1. CoPd3 (P4/mmm): PBEsol+SOC net moment 0.71 μB per atom [measured: CoPd3 (alloy, Fm-3m): saturation moment per atom = 0.85 μB (magnetic induction)]
2. Rb2ZrCl4Br2 (I4/m): DFT-r2SCAN energy of formation -2.18 eV per atom
3. V$_{3}$Mn$_{2}$Co (P4/mmm): PBEsol+DMFT largest lasting moment of a d shell in the paramagnet 0.700 μB, largest instantaneous moment of a d shell 1.870 μB, mass enhancement of the quasiparticles 1.740
4. DyAl3 (Pm-3m): PBEsol+U density of states within about 0.2 eV of the Fermi level 1.555 states/eV per atom, mean Fermi velocity 1.788 10⁵ m/s, spin polarisation near the Fermi level -81.06 %, largest spin moment on one atom 4.562 μB
5. BaNiGa3 (I4mm): SevenNet-l3i5 (machine-learned potential) (remark: without LO-TO splitting) top optical phonon 194 cm⁻¹
6. Cs$_{2}$CuAuCl$_{2}$Br$_{4}$ (I4/mmm), (100) slab, 7.5 Å thick: DFT-HSE06 theoretical smallest direct gap 2.017 eV
7. Hf$_{2}$ZrC$_{2}$N (P3m1): optB86b-vdW density of states within about 0.4 eV of the Fermi level 0.179 states/eV per atom
8. CaPd$_{2}$In$_{7}$ (I4/mmm), (100) slab, 4.6 Å thick: r²SCAN+SOC (remark: doubtful: it includes the strain energy of another functional's geometry) surface energy 0.78 J/m²
9. Pd$_{3}$CuSe$_{6}$ (R3), Fe$_\text{Pd}$ (site 1 of 3), substitution level 1/12: DFT-HSE06 density of states within about 0.4 eV of the Fermi level 0.296 states/eV per atom
10. Ti$_{2}$Fe$_{3}$Pt$_{4}$ (C2/m), (001) slab, 7.7 Å thick: HISS theoretical band gap 0.00 eV
11. Pd$_{4}$Au$_{5}$ (Immm), (001) slab, 11.9 Å thick: DFT-r2SCAN work function 5.14 eV
12. Ta$_{4}$NbMo$_{3}$ (Pmmm), neutral Nb$_\text{Ta}$ (next to 6 Mo, 2 Nb and 6 Ta), supercell size: 32 atoms: DFT-HSE06 density of states within about 0.4 eV of the Fermi level 0.805 states/eV per atom